Computed values

At the rSCAN level, La2Ir2Ga3Sb3 (space group Cm) shows a DOS within ~0.2 eV of EF of 0.321 states/eV per atom.
At the PBEsol level, TiVGe4 (space group F222) (+2% uniaxial strain along [010]) shows a DOS within ~0.2 eV of EF of 0.462 states/eV per atom, a strain energy per atom of 4.278 meV atom⁻¹ and a uniaxial normal stress (compression negative) of 4.566 GPa.
According to r2SCAN, LaY (space group R-3m) has a DOS within ~0.2 eV of EF of 1.125 states/eV per atom and an average vF of 3.610 10⁵ m/s.
According to PBE+rVV10L, an atomically thin sheet of TaMoSe4 (+1.2% equibiaxial in-plane strain) has a DOS within ~0.2 eV of EF of 0.556 states/eV per atom.
According to r2SCAN, Bi2TiAlO6 (space group P4/mmm) has a DOS within ~0.2 eV of EF of 0.366 states/eV per atom.
According to PBE, MnP-type tungsten monophosphide (space group Pnma) (pressure: 12 GPa) has a DOS within ~0.2 eV of EF of 0.396 states/eV per atom.
According to PBEsol, gamma-CuTi-type TiAg has a DOS within ~0.2 eV of EF of 0.464 states/eV per atom and an average vF of 3.943 10⁵ m/s.
At the PBEsol+D3(BJ) level, GaAlBi2 (space group P3m1) (biaxially strained by +3% in the (0001) plane, cell otherwise fixed) (remark: doubtful) shows a DOS within ~0.2 eV of EF of 0.054 states/eV per atom.
According to PBE, CoPd2Ni (space group P4/mmm) (biaxially strained by +3% in the (110) plane, cell otherwise fixed) has a DOS within ~0.2 eV of EF of 1.682 states/eV per atom, a spin polarization near EF of -81.83 %, a maximum site-projected spin moment of 2.030 Bohr magnetons, a strain energy per atom of 27.39 meV atom⁻¹ and an average in-plane stress (tensile positive) of 10.16 GPa.
According to rev-vdW-DF2, HfMoS4 (space group C2/m) has a DOS within ~0.2 eV of EF of 0.606 states/eV per atom.
At the PBE level, Ta2NbMo2C5 (space group I4/mmm) ((001) biaxial strain, ε = -1%) shows a DOS within ~0.2 eV of EF of 0.379 states/eV per atom, a strain energy per atom of 5.740 meV atom⁻¹ and an average in-plane stress (tensile positive) of -8.484 GPa.
When FeB (Pnma) is measured, the ordered moment is 1.1 μB (for Fe, 4 K, magnetisation). At the r2SCAN level, iron monoboride (FeB) (space group Cmcm) shows a DOS within ~0.2 eV of EF of 0.433 states/eV per atom, an average vF of 3.955 10⁵ m/s, a spin polarization near EF of -47.07 % and a maximum site-projected spin moment of 2.177 Bohr magnetons.
According to SCAN, Na6ZnSn2 (space group C2/m) has a DOS within ~0.2 eV of EF of 0.070 states/eV per atom.
When NaNiO2 (monoclinic Jahn-Teller distorted layered structure, C2/m) is measured, the ordered moment is 1 μB (powder, for Ni, neutron diffraction). At the r2SCAN level, O3-NaNiO2 (space group R-3m) shows a DOS within ~0.2 eV of EF of 0.492 states/eV per atom, an average vF of 1.437 10⁵ m/s, a spin polarization near EF of 100 % and a maximum site-projected spin moment of 0.946 Bohr magnetons.
At the PBE level, NbC (space group F-43m) shows a DOS within ~0.2 eV of EF of 0.488 states/eV per atom and an average vF of 5.417 10⁵ m/s.
According to PBEsol, BaNi2As2 (space group I4/mmm) (pressure: 20 GPa) has a DOS within ~0.2 eV of EF of 0.544 states/eV per atom.